Simulation summary

ordered RbNaCdTe1.5Se0.5 (Pm) by vdW-DF-cx -> volume 34.2 A^3/atom
Hf3TaSiGe (Aem2) by PET-MAD-S 1.6 (machine-learned potential) -> volume 18.1 A^3/atom
Ta3NbP4 (Cm) by PBEsol -> volume 14.9 A^3/atom
CaZnSbH (R3m) by BLYP+D3(BJ) -> volume 20.2 A^3/atom
LiSrSb (P4/nmm) by MS0 -> volume 27.9 A^3/atom [measured: LiSrSb (Pnma): volume = 27.29 Å³/atom (diffraction)]
Sr-åkermanite (strontium magnesium disilicate) (P-421m) by PBEsol -> volume 13.8 A^3/atom [measured: volume = 13.81 Å³/atom (293 K, diffraction)]
ordered Ga0.75Al0.25P0.25Sb0.75 (P3m1) by r2SCAN -> volume 26.6 A^3/atom
PbTa2V2O11 (R-3m) by SevenNet-l3i5 (machine-learned potential) -> volume 15.8 A^3/atom
ordered Hf1.5Zr0.5Ni2GaSb (C2) by r2SCAN -> volume 17.7 A^3/atom
LaAuGaAl2 (Imm2) by PBEsol -> volume 20.3 A^3/atom
CoPt2Cu (R-3m) by r2SCAN -> volume 13.6 A^3/atom
ordered Hg0.2Zn0.8Te (Imm2) by MACE-MPA-0+D3(BJ) (machine-learned potential) -> volume 29.8 A^3/atom
Ti3Co2Ga3 (P-62m) by r2SCAN+rVV10 -> volume 14.0 A^3/atom
Ba4IrCuZn2 (P-6m2) by PBEsol -> volume 35.0 A^3/atom
Mn2Bi3 (R-3c) by PBEsol -> volume 23.8 A^3/atom
TiAl3Cu12 (Fmm2) by EAM (force field) (remark: doubtful: it relaxed to a cell whose proportions differ from the given one's by over 8%) -> volume 13.3 A^3/atom